Calculated properties

According to DFT-PBEsol, Li9NSe3 (No. 221) (same cell size and shape as Li9NS3) (remark: doubtful; without LO-TO splitting) has a highest Γ-point phonon frequency of 597 cm-1. According to DFT-r2SCAN, TiPtAl (No. 194) (+2.4% uniaxial deformation along [11-20], cell otherwise fixed) has an average distance from each atom to its closest neighbor of 2.609 angstrom, a smallest first-neighbour distance of aluminum of 2.553 angstrom and a distance from Al to its farthest first-shell neighbor of 2.925 angstrom. At the optB86b-vdW+SOC level, TiIrCoAl (No. 216) (same cell size and shape as HfIrCoAl) shows a density of states within about 0.2 eV of the Fermi energy of 0.385 states/eV per atom, a maximum local spin moment of 1.018 μB and a largest magnitude of the atomic orbital moment μ_L of 0.014 μB. According to HSE12, IrCu (No. 221) has a density of states within about 0.2 eV of the Fermi energy of 1.375 states/eV per atom and an average Fermi velocity of 4.095 10⁵ m/s. At the DFT-HSE06 level, AuAg3 (No. 139) (under biaxial strain of -3% in the (001) plane) shows a V/N of 17.3 Å3/atom. As measured, Se (P3221) has a smallest direct gap of 1.95 eV (at an unstated temperature). At the r²SCAN+D3(BJ)-ATM level, Se (Cmme) shows a calculated minimum direct band gap of 0.784 eV. According to DFT-PBEsol, SrThCl6 (No. 148) has a V/N of 32.1 Å3/atom. At the DFT-PBEsol level, CsLiMnTe2 (I-4m2) (-1.6% biaxial strain in the (001) plane) (remark: not the ground state) shows a frequency of the lowest Γ-point optical mode (negative values denote imaginary frequencies) of 54.80 cm-1.